Calculated properties

Rb1 Sb1 Se5 Y2 in #6 by r²SCAN+rVV10 -> average volume per atom 30.4 Å³ per atom
Cl3 K1 V1 in #194 by PBE -> average volume per atom 25.5 Å³ per atom
ordered KW1.5Mo1.5Se3 in #6 by r2SCAN -> average volume per atom 23.6 Å³ per atom
F7 Li7 Mn3 O3 in #123 by r²SCAN+U -> average volume per atom 9.3 Å³ per atom
I2 Si1 Y2 in #164 by r²SCAN+rVV10 -> average volume per atom 32.4 Å³ per atom
Cu1 K1 Se1 in #194 by PBE -> average volume per atom 25.1 Å³ per atom [measured: volume 24.06 Å³/atom (diffraction)]
B1 Cu2 Pd6 in #164 by r2SCAN -> average volume per atom 13.7 Å³ per atom
H1 Mg1 Pd2 in #180 by r2SCAN -> average volume per atom 12.6 Å³ per atom
CrSiS3 in Cmce by PBE -> average volume per atom 22.1 Å³ per atom
Br2 Cl2 Cr1 Cs1 in #15 by PBE -> average volume per atom 41.2 Å³ per atom
Al2 La1 Lu1 O6 in #8, ISPIN = 1 by r2SCAN -> average volume per atom 10.5 Å³ per atom
Cs3Sb (cesium antimonide) in #176 by r²SCAN+rVV10 -> average volume per atom 58.4 Å³ per atom
CrOBr (chromium oxybromide) in #59 by PBE -> average volume per atom 20.0 Å³ per atom [measured: volume 17.40 Å³/atom (diffraction)]
Mn1 Nd1 O1 Sb1 in #129 by r2SCAN -> average volume per atom 20.9 Å³ per atom
As1 Ir1 Y1 in #62 by r2SCAN -> average volume per atom 18.8 Å³ per atom
S4 Sc2 Zn1 in #227 by HSE06 -> average volume per atom 20.7 Å³ per atom
P6 S3 in #15 by r²SCAN+D4 -> average volume per atom 25.2 Å³ per atom
BaCaF4 in I41/amd by PBE -> average volume per atom 17.0 Å³ per atom
ordered Mg0.5Cd0.5SiAs2 in #82 by HSEsol -> average volume per atom 23.1 Å³ per atom
Cu1 Mn1 O8 P2 in #2 by r2SCAN -> average volume per atom 10.8 Å³ per atom
P4 Sc2 Sr3 in #15 by r2SCAN -> average volume per atom 27.7 Å³ per atom
RhTaO4 in I41md by PBE -> average volume per atom 11.5 Å³ per atom
F12 Rb3 Si2 Tl1 in #115 by PBE -> average volume per atom 18.0 Å³ per atom
Ba3AlAs3 in Cmce by r2SCAN -> average volume per atom 32.9 Å³ per atom [measured: volume 32.33 Å³/atom (200 K, diffraction)]
PbBi2TeS3 in R-3m by r²SCAN+rVV10 -> average volume per atom 28.1 Å³ per atom
Au1 Na5 Sb2 in #51 by r²SCAN+rVV10 -> average volume per atom 26.5 Å³ per atom
Ba1 Bi1 Cl1 O2 in #63 by HSE06 -> average volume per atom 22.2 Å³ per atom
Au1 Ni1 O2 in #194 by r2SCAN -> average volume per atom 11.4 Å³ per atom
La2 O3 S2 V2 in #139 by r2SCAN -> average volume per atom 16.1 Å³ per atom
SmSbTe in P4/nmm by r2SCAN -> average volume per atom 29.4 Å³ per atom
Ag1 At2 Cs1 in #63 by r²SCAN+rVV10 -> average volume per atom 42.7 Å³ per atom
Ga1 Mn3 in #221 by r2SCAN -> average volume per atom 14.2 Å³ per atom